Calculated properties

As measured, Ag2GeS3 (Cmc21) has a smallest direct gap of 2.13 eV (powder, UV-vis diffuse reflectance).
Q: What does revTPSS give for Ag2GeS3 in Cmc2_1?
A: The computed minimum direct band gap is 0.944 eV.

Q: What does DD-RSH-CAM give for Ca3ZrTi2O9 in P-3m1?
A: The computed minimum direct band gap is 5.115 eV.

Task: estimate the TASK result for C17H22B10 in P-1.
Answer: computed minimum direct band gap 2.515 eV

Task: estimate the DD-r²SCANH result for SnH4 in C2/c.
Answer: computed minimum direct band gap 8.023 eV

Q: What does DD-RSH-CAM give for C14H10Br2 in P2_1/c?
A: The computed minimum direct band gap is 6.220 eV.

Q: What does HSEsol give for Fe4Si3Ge3 in C222?
A: The computed minimum direct band gap is 0.756 eV.

Task: estimate the DD-PBE0 result for Sr2ScNbO6 in Fm-3m.
Answer: computed minimum direct band gap 4.628 eV

Q: What does HSE06 give for Cs3KAg2As2 in Pm (at the lattice parameters of Cs3KAg2P2)?
A: The computed minimum direct band gap is 1.595 eV, the hole effective mass mh* harmonically averaged over directions is 1.577 m₀, the Hill shear modulus is 8.22 GPa, the VRH Young's modulus is 21.96 GPa, the Poisson's ratio (Hill) is 0.336 and the polycrystalline longitudinal sound velocity is 2.610 km s⁻¹.

Task: estimate the N12-SX result for TaCoSi in F-43m.
Answer: computed minimum direct band gap 2.315 eV

Task: estimate the PBEsol0 result for CdInAsTe in R3m.
Answer: computed minimum direct band gap 1.074 eV

Task: estimate the B3LYP result for Rb4HgP2 in R-3m.
Answer: computed minimum direct band gap 1.923 eV

Task: estimate the HSE06+D3 result for AlBrI2 in P-1 (at p = 4 GPa).
Answer: computed minimum direct band gap 3.645 eV